Computed values

r2SCAN+U run on LiMg3O16SiTi7 (No. 1) finished: mean atomic volume = 10.8 Å^3/atom
G0W0 with the Bethe-Salpeter equation (from r2SCAN) run on As3Ho2O12Tl (No. 70) (remark: 4f levels left out) finished: calculated optical gap E_opt from G_0W_0 plus the Bethe-Salpeter equation = 4.32 eV, calculated exciton binding energy E_b accounted for in the optical band gap = 0.56 eV
r2SCAN meta-GGA run on MoO7Te2 (No. 31) finished: ε_inf = 4.48
r2SCAN meta-GGA run on (10-12)-oriented AlCuHf2N4 surface (No. 156) (remark: may be polar) finished: surface energy = 2.04 J/m2
r2SCAN meta-GGA run on (123)-oriented O8VYZr2 surface (No. 82) finished: surface energy = 1.27 J/m2
the study of adsorption in HSE06 (starting from r2SCAN+rVV10's structures) run on Cu4TiS4 (I-42m), (001) surface, slab: large finished: E_ads of CO (HSE06) = -0.47 eV
r2SCAN meta-GGA run on Hf2GaAl (C2/m) finished: mean atomic volume = 18.8 Å^3/atom
r2SCAN meta-GGA run on AlNiTa (No. 63) finished: charge-current spin polarization P_j (majority spin positive) = 0.00 %, lowest plasma frequency ω_p along any direction = 1.71 eV, ħω_p (largest principal component) = 2.10 eV, product of bulk resistivity and electron mean free path = 31.5 10⁻¹⁶ Ω m², ρ × λ (best axis) = 28.9 10⁻¹⁶ Ω m², (ρλ)_max (worst axis) = 37.7 10⁻¹⁶ Ω m²
DFT-LDA run on (112)-oriented Be4Ni5Si2 surface (No. 71), no spin finished: electron work function = 4.94 eV
r2SCAN+rVV10 run on BeCdSe2 (No. 9) finished: K_0 = 66 GPa
r2SCAN meta-GGA run on Cu3NiReTi3 (No. 99) finished: root-mean-square Fermi speed ⟨v_F²⟩^(1/2) = 3.56 10⁵ m/s
r2SCAN+rVV10 run on BaSn2Te2 (P-3m1) finished: modulus of rigidity = 10 GPa, E-modulus = 27 GPa
an estimate of Ce³⁺'s light (PBEsol ΔSCF and a learned potential's force constants) run on ordered Ba0.5Sr0.5CN2 (No. 125) finished: Ce(III) luminescence Stokes shift (est.) = 0.43 eV, estimated PL linewidth of each Ce(III) doublet component at room temperature = 269 meV
HSE06 hybrid DFT run on NbO3Tl (No. 99) finished: calculated lowest direct bandgap = 3.41 eV
r2SCAN, without spin-orbit coupling, averaged at 300 K, over all directions run on Be8GaTe12Zn3 (No. 1) finished: average hole effective mass = 3.42 m0
HSE06 hybrid DFT run on KNbN2 (P41212) finished: calculated lowest direct bandgap = 2.67 eV